Computed values

crystal & space group & functional & atomic volume [A^3/atom] & expt. \\
\hline
YZnGaGe & P-3m1 & DFT-r2SCAN & 20.4 & - \\
SiC & P6$_{3}$ & DFT-HSE06 & 10.4 & SiC (R3m): volume 10.36 Å³/atom (diffraction) \\
KCu$_{3}$S$_{2}$ & C2/m & DFT-r2SCAN & 17.8 & volume 18.23 Å³/atom (diffraction) \\
Na2TiMoO6 & C2 & DFT-r2SCAN & 12.6 & - \\
zircon-type ScVO4 & I41/amd & r2SCAN+rVV10 & 11.6 & volume 11.72 Å³/atom (diffraction) \\
scheelite LuVO$_{4}$ & - & r2SCAN+U & 11.3 & LuVO4 (I41/amd): volume 12.80 Å³/atom (298 K, diffraction) \\
ordered SnTe$_{0.5}$Se$_{0.5}$ & R3m & r2SCAN+rVV10 & 29.6 & - \\
Nd$_{6}$U$_{12}$Pt$_{23}$ & P-3 & DFT-r2SCAN & 21.9 & - \\
Li2CoN & P6/mmm & DFT-r2SCAN & 10.8 & - \\
CeCo3B2 & P6/mmm & DFT-r2SCAN & 11.0 & volume 11.23 Å³/atom (diffraction) \\
TiTa$_{2}$N$_{3}$ & P-62m & DFT-PBEsol & 10.3 & - \\
NdAlB$_{4}$ & Cmmm & DFT-r2SCAN & 10.9 & - \\
CuPS & Pnma & DFT-r2SCAN & 18.1 & - \\
ThZnAsN & P4/nmm & DFT-r2SCAN & 18.9 & - \\
ScSbO4 & P-421m & r2SCAN+rVV10 & 11.7 & - \\
CsPt$_{2}$Te$_{3}$ & Pmmn & r2SCAN+rVV10 & 31.2 & - \\